Fe2CTe (Pmc21); PBEsol; cell volume per atom: 12 A^3/atom
In2Sb2SeTe5 (Cm), on the lattice of Bi2Sb2SeTe5; PBE+D3(BJ) (remark: doubtful); density of states N(E) averaged over approximately EF ± 0.2 eV: 0.170 states/eV per atom
Ga4AsSb3 (Amm2), -0.5% uniaxial strain along [010]; SevenNet-0+D3(BJ) (machine-learned potential); cell volume per atom: 27 A^3/atom
Zr₂MoTiSe₈, atomically thin sheet; PBEsol (remark: doubtful); density of states N(E) averaged over approximately EF ± 0.2 eV: 0.477 states/eV per atom
CuFeC₂O₆ (R-3, #148), (0001) in-plane biaxial strain of -2.25%; PBE; out-of-plane strain normal to (0001): 2.445 %
MgCd₂Zn₃O₆ (Cm, #8), (100) in-plane biaxial strain of +3.6%; LDA; electron effective mass: 0.10 m_0
Hf₂Se₃Te (P-3m1, #164); LDA (remark: doubtful); density of states N(E) averaged over approximately EF ± 0.4 eV: 0.164 states/eV per atom
RhIrO₄ (Cmmm, #65), -0.8% strain applied along the [001] axis; MACE-MPA-0 (machine-learned potential); cell volume per atom: 11 A^3/atom
AgAu₂ (Immm, #71); LDA; density of states N(E) averaged over approximately EF ± 0.2 eV: 0.250 states/eV per atom; average vF: 12.68 10⁵ m/s
TaSbSe₅ (I4mm, #107); PET-OMat-S (machine-learned potential) (remark: without LO-TO splitting); ω_max(Γ): 278 1/cm
Ti₂TaMoSi₄ (Pmm2, #25), (001) in-plane biaxial strain of +1.5%; LDA; density of states N(E) averaged over approximately EF ± 0.2 eV: 0.507 states/eV per atom
Mo₂N (P-31m, #162); MACE-MPA-0 (machine-learned potential); cell volume per atom: 12 A^3/atom [experiment: Mo2N (I41/amd): volume 11.76 Å³/atom (diffraction)]
Zn₂SSe (P3m1, #156); r²SCAN+D3(BJ) (remark: without LO-TO splitting); ω_max(Γ): 339 1/cm
In₄Te₂SeS (P3m1, #156), (0001) in-plane biaxial strain of -0.5%; CHGNet 0.3.0+D3(BJ) (machine-learned potential) (remark: doubtful: it relaxed to a cell whose proportions differ from the given one's by over 8%); strain energy per atom: 0.121 meV/atom; average in-plane stress (tensile positive): -0.139 GPa
face-centered cubic Ni; PBE; bulk elastic modulus: 197 GPa [experiment: bulk modulus 188 GPa (fcc, 0 K)]
willemite-II Si3N4 (I-43d), at 12 GPa; LDA; calculated energy gap: 4.0 eV [experiment: Si3N4 (amorphous) at ambient pressure: band gap 5.0 eV (stoichiometric)]